DFT results

## M-fergusonite LuNbO4, +2% biaxial strain in the (001) plane, other dimensions held
r2SCAN results
strain-induced change in total energy: 9.222 meV per atom
average in-plane stress (tensile positive): 5.876 GPa

## Ca2PtH4 (#139)
mBEEF results
V/N: 13 Å3/atom

## Al3As2Bi (#44)
N12 results
bulk modulus: 62 GPa

## alpha-AgAlO2
PET-OMAD-S (machine-learned potential) results
V/N: 11 Å3/atom
expt.: AgAlO2 (P63/mmc): volume 11.09 Å³/atom (diffraction)

## Ni2CuIn4 (#139)
SevenNet-l3i5 (machine-learned potential) results
min. optical phonon freq. at Γ (imag. as negative): -46.92 cm-1

## HfTaC2 (#123)
PET-OMAD-S (machine-learned potential) results
remark: without LO-TO splitting
highest-frequency Γ mode without LO–TO splitting: 633 cm-1

## AgZn4Al2 (C2/m)
PET-OMAD-S (machine-learned potential) results
VRH shear modulus G: 18.76 GPa
E_VRH: 51.96 GPa
Poisson's ratio (Hill): 0.385
vL (polycrystal): 3.955 km/s
polycrystalline shear wave velocity: 1.711 km/s
elastic Debye temperature θD: 230.0 K

## orthorhombic Cu3Ge, -0.5% uniaxial strain along [001]
vdW-DF3-opt1 results
DOS near EF (about ±0.2 eV): 0.275 states/eV per atom
strain-induced change in total energy: 0.138 meV per atom
σ (uniaxial, tension positive): -0.480 GPa

## Ti5S2Se6Te2 (#156), +1% biaxial strain in the (0001) plane
r2SCAN+rVV10 results
V/N: 23 Å3/atom

## rock-salt CsF (#225), +1.5% biaxial strain in the (001) plane
HSE06@PBE results
calculated minimum direct energy gap: 7.663 eV

## 2H-AlP
r2SCAN results
V/N: 20 Å3/atom

## Pb2ZrTiO6 (Cm), -4.5% biaxial strain in the (010) plane, other dimensions held
r2SCAN results
remark: without LO-TO splitting
highest-frequency Γ mode without LO–TO splitting: 851 cm-1

## Ga6AlBi7 (#160)
PET-MAD-S 1.6 (machine-learned potential) results
bulk modulus: 43 GPa

## Pt2CoAl (#123)
optPBE-vdW results
calculated energy band gap: 0.0 eV

## Mg2BrI3 (#6), +1.5% uniaxial strain along [010]
r2SCAN+D3(BJ) results
V/N: 33 Å3/atom

## CsPbO6I (#149)
r2SCAN results
V/N: 19 Å3/atom